When HfTiN2Cl2 (space group P2_1/m) is calculated with HSE, the calculated band gap Eg is 2.14 eV.
When a thin film exposing the (100) face of In2NP (roughly 8 angstroms thick, using the ordered phase's crystallographic axes, outermost phosphorus atoms replaced by arsenic) is calculated with GGA-PBEsol, the calculated band gap Eg is 0.90 eV.
When the (001) Al4GeO8 surface (space group C2/m) (15.1 Å thick film) is calculated with GGA-PBEsol, the calculated band gap Eg is 2.06 eV.
When hafnium(IV) silicate (space group I4_1/amd) is calculated with PBE0@PBE, the calculated band gap Eg is 8.03 eV. Experiment gives HfSiO4 (amorphous) a band gap of 6.0 eV.
When TiSiC2 (space group P-4m2) is calculated with PBE0, the calculated band gap Eg is 2.34 eV.
We ran HSE06@PBE on the (100) GeSiO4 surface (space group Pmn2_1) (8.3 Å thick film) and found that its calculated band gap Eg is 2.90 eV.
We ran HSE on the (0001) surface of β-Si3N4 (space group P63/m) (5.8 Å film) and found that its calculated band gap Eg is 3.66 eV. In the lab, bulk Si3N4 (amorphous) shows a band gap of 5.0 eV (stoichiometric).
When the (110) B2 nickel monoaluminide surface (space group Pm-3m) (4.1 Å thick film) is calculated with revPBE, the calculated band gap Eg is 0.00 eV. In the lab, bulk NiAl (CsCl structure, Pm-3m) shows a band gap of 0 eV (metallic, no gap).
When AlGaMgO4 (space group R3m) is calculated with vdW-DF, the calculated band gap Eg is 3.17 eV.
When a thin film exposing the (110) face of GaAlN2 (roughly 8 Å in thickness, a {100} face of the cubic parent, outermost aluminum substituted with yttrium) is calculated with GGA-PBEsol, the calculated band gap Eg is 0.00 eV.
When a 2D sheet of Al2SeS (space group R3m) (4 layers thick) is calculated with HSE06@PBE, the calculated band gap Eg is 2.14 eV.
When the (11-20) alpha-germanium(II) telluride surface (12.5 Å thick film) is calculated with HSE06@PBE, the calculated band gap Eg is 0.93 eV. Measurements on bulk GeTe (R3m) find an optical gap of 0.8 eV (crystalline, approximate absorption edge, probably Burstein-shifted above the true gap).
When SnPtSSe3 (space group Pm) is calculated with PBE+D3(BJ), the calculated band gap Eg is 0.00 eV.
We ran GGA-PBE on the (110) tungsten digermanide surface (space group I4/mmm) (14.0 Å thick film) and found that its calculated band gap Eg is 0.00 eV.
When Ga2Al2NAsP2 (space group Pm) is calculated with GGA-PBEsol, the calculated band gap Eg is 0.00 eV.
We ran r2SCAN+rVV10 on the (110) B2 WMo surface (17.8 Å thick film) and found that its calculated band gap Eg is 0.00 eV.
We ran LDA+SOC on Ga4Sb2AsP (space group P-42m) and found that its calculated band gap Eg is 0.00 eV.
We ran HSE03 on MgZnO2 (space group P3m1) and found that its calculated band gap Eg is 3.25 eV. Experiment gives Mg0.5Zn0.5O (alloy) a band gap of 4.5 eV (film).
We ran GLLB-SC on a 2D sheet of Ga2SeS and found that its calculated band gap Eg is 3.67 eV.
When a sheet of Sb4SeS5 is calculated with PBE+D3, the calculated band gap Eg is 0.65 eV.
When the (110) ScHfRu2 surface (space group P4/mmm) (9.1 Å thick film) is calculated with GGA-PBE, the calculated band gap Eg is 0.00 eV.
We ran GGA-PBEsol on rocksalt aluminium nitride and found that its calculated band gap Eg is 4.45 eV. Measurements on AlN (2H, P63mc) find a band gap of 6.2 eV (direct).
When the (010) InGaAlAs3 surface (space group Imm2) (4.2 Å thick film) is calculated with HSE06@PBE, the calculated band gap Eg is 2.02 eV.
We ran HSE06@PBE on palmierite-type Ba3Nb2O8 and found that its calculated band gap Eg is 6.15 eV.
When YLuO3 (space group R3c) is calculated with GGA-PBE, the calculated band gap Eg is 4.55 eV.
We ran r²SCAN on the (110) vanadium metal surface (space group Im-3m) (16.7 Å thick film) and found that its calculated band gap Eg is 0.00 eV. In experiments on bulk V (Im-3m), the band gap is 0 eV (a metal, no gap).
When the (11-20) surface of WC-type TaC (space group P-6m2) (9.1 Å film) is calculated with GGA-PBEsol, the calculated band gap Eg is 0.00 eV.
When a sheet of Janus PtSSe (space group P3m1) (1 layer) is calculated with PBE+D3(BJ), the calculated band gap Eg is 1.53 eV.
When the (0001) surface of 4H-Ag (space group P63/mmc) (16.3 Å film) is calculated with PBE+D4, the calculated band gap Eg is 0.00 eV. As measured, bulk Ag (Fm-3m) has a band gap of 0 eV (a metal, no gap).
When AlGa5PAs2Sb3 (space group Pm) is calculated with LDA, the calculated band gap Eg is 0.19 eV.
We ran HSE06@PBE on the (10-10) KTlCl2 surface (space group P-3m1) (15.0 Å thick film) and found that its calculated band gap Eg is 4.61 eV.
We ran HSE06@PBE on a thin film exposing the (100) face of yttrium sesquioxide (thickness ≈ 11 Å, Se substituted for the outermost O) and found that its calculated band gap Eg is 2.38 eV.